Crystal	Space group	System	Functional	Computed smallest direct gap [eV]	experiment
α-gallium oxide	-	-	PBE0@PBE	5.325	smallest direct gap 5.3 eV (α (corundum))
zinc-blende silicon carbide	-	[110] axis strained uniaxially by -2%	HSE06 hybrid DFT	5.541	unstrained SiC (cubic, F-43m): smallest direct gap 6.0 eV (300 K)
InAlN2	R-3m	-	DFT (PBEsol)	2.279	Al0.5In0.5N (alloy, wurtzite, P63mc): optical gap 2.56 eV (film, sputtered on sapphire, degenerate n-type 10^20-10^21 cm-3, Burstein-Moss shifted)
YInN₂	R-3m, rhombohedral	with the lattice vectors of ScInN₂	DFT (PBE)	1.050	-
AlBNAs	R3m	+1.6% biaxial strain in the (10-10) plane	PBE0	1.893	-
ZrSiC₂	P3m1, trigonal	biaxially strained by -4.5% in the (0001) plane, cell otherwise fixed	r2SCAN meta-GGA	0.493	-
zinc-blende aluminum phosphide	-	+2% strain along the [001] axis, no transverse cell relaxation	HSE06@PBE	3.926	unstrained AlP (F-43m): smallest direct gap 3.62 eV
TiCoBi	F-43m, cubic	-	DFT-LDA	1.694	-
AgNCO	R3m, rhombohedral	with the lattice vectors of NaNCO	DFT (PBE)	1.883	-
vacancy-ordered double perovskite cesium hexachloroplatinate	-	-	DFT (PBEsol)	1.926	optical gap 2.16 eV (powder)
c-boron phosphide	-	-1.5% (001) biaxial strain	DFT (PBEsol)	3.304	BP (F-43m): smallest direct gap 4.25 eV (film, photo- and electroreflectance)
hafnium silicate	I4₁/amd, tetragonal	-	GLLB-SC	8.992	-